Crystal  Symmetry  System  Theory  Remark  Result  experiment
Hg4SSeTe2  I-42m, tetragonal  +2.4% uniaxial strain along [110], other dimensions held  HSE06  -  strain energy per atom 3.853 meV/atom; applied uniaxial stress (σ > 0 for tension) 1.688 GPa  -
B2 AlRh  Pm-3m, cubic  -  r2SCAN-L  -  mean atomic volume 13.4 A^3/atom  -
In2AlGa3N6  P1  -  GFN1-xTB (tight binding)  -  θD from elastic constants 388.5 K  -
SnS2  R-3m, rhombohedral  -  rVV10  -  mean atomic volume 24.0 A^3/atom  -
InAgSe2  R-3m, rhombohedral  -  HSE06  -  mean atomic volume 22.7 A^3/atom  InAgSe2 (I-42d): volume = 27.27 Å³/atom (diffraction)
ZnI2  P-3m1, trigonal  on the lattice of ZnAt2  r2SCAN+D3(BJ)  -  calculated band gap 2.47 eV  unstrained ZnI2 (I41/acd): band gap = 4.75 eV
ZrHfS2Te2  P-3m1, trigonal  -  LDA  -  lowest optical-branch frequency at the BZ center (negative for an imaginary mode) 34.17 cm⁻¹  -
Ni3InSn2  P6/mmm  -3% biaxial strain in the (0001) plane  PBEsol  -  calculated band gap 0.00 eV  -
InScY2N4  Cmmm, orthorhombic  -3% uniaxial strain along [010]  rVV10  -  calculated band gap 0.76 eV  -
hcp Ni  P63/mmc  +4.5% shear strain between [1-100] and [11-20]  r2SCAN  -  lowest optical-branch frequency at the BZ center (negative for an imaginary mode) 101.2 cm⁻¹  -
BSi2Sb  I-42d, tetragonal  -  LDA  doubtful: it includes the strain energy of another functional's geometry  enthalpy of formation 0.13 eV atom⁻¹  -
Ca4AsSbO  I4mm, tetragonal  +0.8% biaxial strain in the (100) plane  r2SCAN  -  calculated direct band gap 1.657 eV  -
Au2Ag2Al  I4/mmm  -  MS-PBEl  -  mean atomic volume 16.6 A^3/atom  -
GaMoTi2  P4/mmm, tetragonal  -  rev-vdW-DF2  -  DOS within ~0.2 eV of EF 0.661 states/eV per atom; mean magnitude of the group velocity on the Fermi surface 3.560 10⁵ m/s  -
MgTe  P4/nmm, tetragonal  -  LDA  -  calculated direct band gap 1.826 eV  MgTe (F-43m): band gap = 3.5 eV (quoted in the Experimental column of Table 1)
Ir2YB2C  I4/mmm, tetragonal  -  r2SCAN  -  phonon-induced electrical resistivity parallel to the basal plane at 300 K 13.07 μΩ-cm; c-axis ρe-ph at 300 K 19.23 μΩ-cm; e-ph coupling constant 0.365; mean free path le of conduction electrons at 300 K 9.117 nm  -
GaIn5S8  I-4, tetragonal  -  r2SCAN  -  mean atomic volume 23.4 A^3/atom  -
Ir2PbGe  P-6m2  -  r2SCAN+SOC  -  mean atomic volume 18.6 A^3/atom  -
AlGa3N3As  Pm, monoclinic  -  HISS+SOC  doubtful  calculated direct band gap 0.380 eV  -
Ba4Au2CuAgAs4  Imm2  -  PET-MAD-S 1.6 (machine-learned potential)  -  modulus of rigidity (Hill average) 30.88 GPa; modulus of elasticity (Hill average) 77.33 GPa; maximum phonon frequency at Γ (simulation cell) 175.9 cm⁻¹; ΔE_mix vs. P-6m2 Ba2AuCuAs2 and P-6m2 Ba2AuAgAs2 -2.568 meV/atom; νH 0.252; speed of sound (longitudinal, polycrystalline) 3.585 km/s  -
Mg3NiO4  Pm-3m  -3% uniaxial strain along [110]  HSE06  -  calculated band gap 4.98 eV  -
ZrKCs2OCl5  I4mm, tetragonal  -  r2SCAN+rVV10  -  mean atomic volume 30.0 A^3/atom  -
IrCrSe  Cmcm, orthorhombic  -  HSE12  -  calculated band gap 0.00 eV  -
Al3Ta2  C2/m, monoclinic  -  SevenNet-l3i5 (machine-learned potential)  doubtful: it relaxed to a cell whose proportions differ from the given one's by over 8%  mean atomic volume 16.4 A^3/atom  -
HfLa2MgO6  R-3, rhombohedral  on the lattice of MgLa2GeO6  r2SCAN+D3(BJ)  without LO-TO splitting  highest-frequency Γ mode without LO–TO splitting 840 cm⁻¹  -
Al5PtMoNb  Pmm2, orthorhombic  -  rMS-RPBEl  -  mean atomic volume 15.4 A^3/atom  -
Cu2Ag  I4/mcm, tetragonal  -  LDA  -  calculated band gap 0.00 eV  -
MgO  R3m  -  HSEsol  -  mean atomic volume 11.7 A^3/atom  MgO (Fm-3m): volume = 9.34 Å³/atom (296 K, diffraction)
Sn2Cd2S3Se  Cm, monoclinic  -  HISS  -  calculated direct band gap 2.371 eV; hole conductivity effective mass (directional harmonic mean) 0.867 m0  -
HgSiF6  R-3, rhombohedral  -  r2SCAN  -  mean atomic volume 12.5 A^3/atom  -
Li4RbCsSb2  Pmm2, orthorhombic  -  LDA  doubtful  hole conductivity effective mass (directional harmonic mean) 0.342 m0  -
W2TaTi  Pmmm, orthorhombic  -  r2SCAN  -  DOS within ~0.2 eV of EF 1.180 states/eV per atom; mean magnitude of the group velocity on the Fermi surface 4.627 10⁵ m/s; direction-averaged Drude plasma frequency 7.362 eV; (ρλ)_avg over directions 5.224 10⁻¹⁶ Ω m²  -